First-principles data

We ran DFT (PBE) on Mg4CdSTe4 in Imm2, orthorhombic and found that its D_calc is 3.874 g/cc, its mean nearest-neighbour (NN) spacing is 2.685 Å, its unit-cell edge length a is 4.510 Å, its b-axis length is 22.60 Å, its c lattice constant is 6.327 Å and its ⟨d⟩ from the Mg site to its 4 NNs is 2.763 Å. We ran DFT (PBEsol) on YSc2AlN4 in I-4m2 (-0.75% biaxial strain in the (001) plane) (remark: doubtful: the gap is so narrow that the bands may be inverted) and found that its electron effective mass is 0.18 m_0. Experimentally, ScSb (Fm-3m) has a volume of 25.14 Å³/atom (diffraction). When rock-salt ScSb in Fm-3m is calculated with r2SCAN meta-GGA, the average volume per atom is 26 A^3/atom. When Cs3BrI2 in C2/m, monoclinic (at 6 GPa) is calculated with DFT (PBEsol), the unit-cell edge length a is 17.35 Å, the b-axis length is 5.785 Å, the c lattice constant is 10.03 Å, the D_calc is 5.910 g/cc, the mean nearest-neighbour (NN) spacing is 3.490 Å and the shortest center-to-vertex distance in the Br coordination polyhedron is 3.450 Å. We ran r2SCAN meta-GGA on Al3IrRu4NbTi in Amm2, orthorhombic and found that its first-shell Ti bond distance (max.) is 3.247 Å. When Ge2ZrHfO6 in P4/mmm, tetragonal is calculated with AM05, the calculated Eg^dir is 1.369 eV. When a sheet of WTe2 (-3% uniaxial strain along a shortest lattice vector) is calculated with DFT (PBE) (remark: doubtful), the electron effective mass is 0.47 m_0. We ran DFT-LDA on a sheet of GeBi2Te4 and found that its EA is 4.4 eV. We ran DFT (PBEsol) on HfGe2SiO8 in Cmmm (+1.2% uniaxial strain along [010]) and found that its harmonic mean of the directional hole effective masses is 1.732 m_0, its energy difference ΔE with respect to the unstrained lattice is 1.849 meV per atom and its tension-positive uniaxial stress is 5.461 GPa. When Cd3SSeTe in Cc is calculated with DFT (PBE), the enthalpy of formation is -0.6 eV/atom. We ran MACE-MPA-0 (machine-learned potential) on ordered Ge0.25Si0.75 in P3m1, trigonal and found that its bulk modulus B0 is 81 GPa. When Mn2Cd3Te5 in R-3m, rhombohedral (+2.25% uniaxial strain along [11-20], other dimensions held) is calculated with MACE-MPA-0 (machine-learned potential) (remark: not the ground state), the energy difference ΔE with respect to the unstrained lattice is 2.756 meV per atom and the tension-positive uniaxial stress is 1.400 GPa. We ran MACE-MPA-0 (machine-learned potential) on InPdSc2 in F-43m, cubic and found that its average volume per atom is 20 A^3/atom. When IrIn in Pm-3m, cubic is calculated with DFT (PBEsol), the D_calc is 15.37 g/cc, the mean nearest-neighbour (NN) spacing is 2.783 Å, the unit-cell edge length a is 3.213 Å and the ⟨d⟩ from the Ir site to its 8 NNs is 2.783 Å. We ran DFT (PBE) on YCuNi4 in Cmmm (remark: doubtful: it includes the strain energy of another functional's geometry) and found that its enthalpy of formation is -0.3 eV/atom. We ran WC on Sn2SrPbO6 in P4/mmm, tetragonal and found that its calculated bandgap is 0.9 eV. We ran DFT-LDA on SnTiCaSrO6 in Pmm2, orthorhombic (remark: without LO-TO splitting) and found that its highest-frequency Γ mode without LO–TO splitting is 835 cm^-1. We ran RPBE on FeMnLaGe2 in I-4m2, tetragonal (+4.5% uniaxial strain along [110], other dimensions held) and found that its magnetic moment is 0.9 μ_B/atom. When sodium manganese trifluoride in Pnma, orthorhombic is calculated with PBE+U, the enthalpy of formation is -3.0 eV/atom. When Sn2GeSeTe2 in P-3m1 (-1% biaxial strain in the (10-10) plane) is calculated with DFT-LDA, the average volume per atom is 27 A^3/atom. When AlGaInP3 in Imm2, orthorhombic (-1.5% biaxial strain in the (001) plane) is calculated with DFT (PBE), the harmonic mean of the directional hole effective masses is 0.231 m_0, the energy difference ΔE with respect to the unstrained lattice is 3.760 meV per atom and the average in-plane stress (tensile positive) is -1.774 GPa. When GeGa2Te4 in I-4m2, tetragonal is calculated with SevenNet-0 (machine-learned potential), the average volume per atom is 29 A^3/atom. We ran PBE+D3 on rhombohedral indium monoselenide (+1% uniaxial strain along [11-20]) and found that its average volume per atom is 30 A^3/atom. We ran PBE+D3(BJ) on ordered W0.25Mo0.75S2 in P-6m2, hexagonal and found that its average volume per atom is 17 A^3/atom. When TiBaO2Te in I4mm, tetragonal is calculated with MACE-MPA-0 (machine-learned potential), the enthalpy of formation is -2.1 eV/atom. When Zn4MgCaAs4 in P2/m, monoclinic (-3.6% biaxial strain in the (001) plane) is calculated with DFT (PBEsol) (remark: without LO-TO splitting), the highest-frequency Γ mode without LO–TO splitting is 248 cm^-1. We ran r2SCAN meta-GGA on SnFe2Li3O6 in P-1, triclinic and found that its magnetic moment is 0.0 μ_B/atom. When ScGe2SbTe5 in P3m1, trigonal is calculated with GLLB-SC, the electron effective mass is 0.58 m_0. In experiments on SrFeO2 (P4/mmm), a = 3.991, c = 3.475 Å (295 K, synchrotron powder X-ray diffraction). We ran DFT (PBE) on infinite-layer SrFeO2 in P4/mmm (spins ferromagnetic) and found that its unit-cell edge length a is 3.923 Å, its c lattice constant is 3.525 Å, its D_calc is 5.370 g/cc and its mean nearest-neighbour (NN) spacing is 2.130 Å. When BiGaAg6 in Pmm2, orthorhombic (-0.75% biaxial strain in the (001) plane) is calculated with DFT (PBEsol), the average volume per atom is 19 A^3/atom. When Si5C3 in Pm (at 3 GPa) is calculated with r2SCAN meta-GGA, the average volume per atom is 11 A^3/atom. When TiVMoN3 in P3m1 is calculated with SevenNet-0 (machine-learned potential), the bulk modulus B0 is 349 GPa.